At the hybrid DFT (HSE06) level, Mg6MnAs2 (P-62m) (-1.5% uniaxial strain along [0001]) shows a magnetic moment of 0.46 μB per atom. At the optB88-vdW level, trigonal HfCuF6 (P-3, trigonal) shows a magnetic moment of 0.12 μB per atom. According to DFT-PBEsol, CrPd3 (I4/mmm) (at 5 GPa) has a magnetic moment of 0.63 μB per atom. At the optB88-vdW level, C8H28F6N2O4V2 (P-1) shows a magnetic moment of 0.04 μB per atom. According to DFT (LDA), CaFeSb2 (P4/nmm) (at 3 GPa) has a magnetic moment of 0.00 μB per atom. At the DFT-PBEsol level, tetragonal GdSn3 (P4/mmm, tetragonal) (-1.5% uniaxial strain along [110]) shows a magnetic moment of 0.00 μB per atom. At the rMS-RPBEl level, cubic TaRhCoZn (F-43m, cubic) shows a magnetic moment of 0.25 μB per atom. At the DFT (LDA) level, monoclinic MnCoPtAu6 (Cm, monoclinic) shows a magnetic moment of 0.69 μB per atom. When Ba2CdReO6 (I4/m) is measured, the saturation moment per atom is 0.021 μB (polycrystal, 2 K, magnetometry at 7 T). According to AM05, Ba2CdReO6 (Fm-3m) has a magnetic moment of 0.10 μB per atom. In experiments on unstrained CrFeCoGe (F-43m), the saturation moment per atom is 0.75 μB (polycrystal, 5 K, M(H) in a PPMS). At the DFT-PBEsol level, LiMgPdSn-type CrFeCoGe (+0.8% biaxial strain in the (001) plane) shows a magnetic moment of 0.75 μB per atom. At the DFT-PBEsol level, CrCoGe (P-62m) shows a magnetic moment of 0.79 μB per atom. At the hybrid DFT (HSE06) level, FePd2Rh (I-4m2) shows a magnetic moment of 1.29 μB per atom. According to OFR2, tetragonal LiCa2RuO6 (I4/m, tetragonal) has a magnetic moment of 0.10 μB per atom. According to TASK, O (P42/mnm) has a magnetic moment of 1.00 μB per atom. Experiment gives Co0.25Pt0.75 (Pm-3m) a saturation moment per atom of 0.61 μB. At the DFT (LDA) level, L12 CoPt3 (spins tetrahedral) shows a magnetic moment of 0.00 μB per atom. At the DFT (r2SCAN) level, Heusler MnCo2Sb (Fm-3m) shows a magnetic moment of 1.50 μB per atom. According to DFT (r2SCAN), tetragonal DyCuOSe (P4/nmm, tetragonal) (-0.75% biaxial strain in the (100) plane) has a magnetic moment of 1.25 μB per atom. At the hybrid DFT (HSE06) level, tetragonal MnFe4Co2Pd (I4/mmm, tetragonal) shows a magnetic moment of 2.47 μB per atom. According to DFT (r2SCAN), Ba2LaIrO6 (C2/m) (+1% biaxial strain in the (001) plane) has a magnetic moment of 0.20 μB per atom. According to HISS, hexagonal MnFe (P6mm, hexagonal) has a magnetic moment of 3.40 μB per atom. At the LDA+U level, triclinic CrGe2F6 (P-1, triclinic) shows a magnetic moment of 0.44 μB per atom. At the DFT (LDA) level, orthorhombic Sc2MnNi3 (Cmmm, orthorhombic) shows a magnetic moment of 0.63 μB per atom. At the DFT-PBEsol level, cubic NiAl2 (Fm-3m, cubic) (on the lattice of NiSi2) shows a magnetic moment of 0.00 μB per atom. At the LDA+SOC level, tetragonal FeCo2Ni9 (P4/mmm, tetragonal) (at 4 GPa) shows a magnetic moment of 0.94 μB per atom. At the DFT-PBEsol level, CrRh3 (Pm-3m) (+3.6% uniaxial strain along [111], other dimensions held) shows a magnetic moment of 0.30 μB per atom. At the rev-vdW-DF2 level, tetragonal UCo5Si3 (P4/mmm, tetragonal) shows a magnetic moment of 0.51 μB per atom. At the hybrid DFT (HSE06) level, ZnV2O4 (I41/amd) (+3% biaxial strain in the (100) plane) shows a magnetic moment of 0.00 μB per atom. At the optB88-vdW level, trigonal BiFe2F9 (P321, trigonal) (remark: not the ground state) shows a magnetic moment of 0.83 μB per atom. At the hybrid DFT (HSE06) level, Nb2Re2STe7 (P3m1) (remark: doubtful) shows a magnetic moment of 0.29 μB per atom. At the DFT-PBEsol level, rhombohedral FeZnTi2O6 (R3, rhombohedral) shows a magnetic moment of 0.40 μB per atom. At the hybrid DFT (HSE06) level, SiMnSe4 (C2/m) (-0.5% biaxial strain in the (100) plane) shows a magnetic moment of 0.50 μB per atom. At the MS-B86bl level, MnRhNiGa (Pmmm) shows a magnetic moment of 1.15 μB per atom.